Computed values

| crystal | space group | functional | volume per atom [Å^3/atom] | experimental value |
|---|---|---|---|---|
| hexagonal rhenium diboride | P63/mmc | rSCAN | 9.1 | volume = 9.08 Å³/atom (diffraction) |